When TiZr2TaSi4 [Pmm2] (uniaxial [010] strain of +1.6%) is calculated with PBE, the distance from Si to its farthest first-shell neighbor is 3.102 Å and the average transverse strain is -0.704 %.
When W6C5 [C2/m] is calculated with PET-OMat-S (machine-learned potential), the arithmetic mean of the Voigt and Reuss shear moduli is 172.9 GPa, the VRH-averaged elastic modulus E is 445.2 GPa, the VRH Poisson's ratio is 0.287, the longitudinal wave velocity of the polycrystalline aggregate is 6.036 km/s, the transverse wave speed c_T in a polycrystalline solid is 3.298 km/s and the Debye characteristic temperature from elastic data is 491.7 K.
We ran HSE06@PBE on InGaAl2O6 [R3] (at a pressure of 7.5 GPa) and found that its calculated bandgap is 5.2 eV.
When Sn3Ge2 [R-3m] is calculated with rev-vdW-DF2, the calculated bandgap is 0.0 eV.
When zincblende InP [F-43m] is calculated with PBE0, the calculated bandgap is 1.9 eV. As measured, InP (F-43m) has a band gap of 1.42 eV (Varshni fit to 0 K).
We ran PBEsol on In2AlNSb2 [I-4m2] (under biaxial strain of -3% in the (001) plane) and found that its lattice parameter a is 3.998 Å, its lattice parameter c is 18.82 Å, its volumetric mass density is 5.674 g/cm^3, its ⟨d_NN⟩ is 2.428 Å, its shortest Al–neighbor distance in the first coordination shell is 2.605 Å and its distance from Al to its farthest first-shell neighbor is 2.605 Å.
When RuIr [Pm-3m] is calculated with AM05, the density of electronic states g(E) within roughly 0.2 eV on either side of the Fermi level is 2.340 states/eV per atom, the Fermi-surface average of v_F is 2.702 10⁵ m/s and the maximum atom-resolved spin moment is 0.000 μB.
When Zr2N [P42/mnm] (uniaxial [001] strain of +3.6%) is calculated with r2SCAN, the volume is 16 A^3/atom.
We ran PBEsol on SnTeO4 [Cmmm] (at a pressure of 5 GPa) and found that its distance from Te to its farthest first-shell neighbor is 2.155 Å and its volumetric strain is -2.735 %.
We ran SevenNet-l3i5 (machine-learned potential) on WO3 [Pm-3m] (uniaxial [001] strain of -1.6%) and found that its volume is 14 A^3/atom. When unstrained WO3 (P21/c) is measured, the volume is 13.22 Å³/atom (diffraction).
When BiSbTe3 [P3m1] (+4.5% uniaxial deformation along [11-20], cell otherwise fixed) is calculated with LDA (remark: doubtful: the gap is so narrow that the bands may be crossed or inverted), the calculated bandgap is 0.1 eV.
When Ge8SSe7 [Cm] is calculated with rev-vdW-DF2, the volume is 23 A^3/atom.
We ran PBE on Ag2Cu3NiSn2 [Pm] (-1.2% biaxial strain in the (001) plane) and found that its density of electronic states g(E) within roughly 0.2 eV on either side of the Fermi level is 0.333 states/eV per atom, its E_strain is 1.770 meV/atom and its average in-plane normal stress (+ tensile, − compressive) is -1.412 GPa.
When In2ScAlO6 [Cm] (uniaxial [100] strain of -1%) is calculated with PBE, the E_strain is 0.323 meV/atom and the uniaxial tensile stress (negative in compression) is -0.793 GPa.
We ran PBEsol on a freestanding sheet of Ba3SnO4 (uniaxially strained by -1% along a shortest lattice vector) (remark: doubtful) and found that its IP is 3.5 eV.
We ran PBEsol on Zr3Ag [Pm-3m] (under biaxial strain of -1.5% in the (001) plane) and found that its lowest q = 0 optical phonon frequency ν_opt (minus sign if imaginary) is 106.6 1/cm.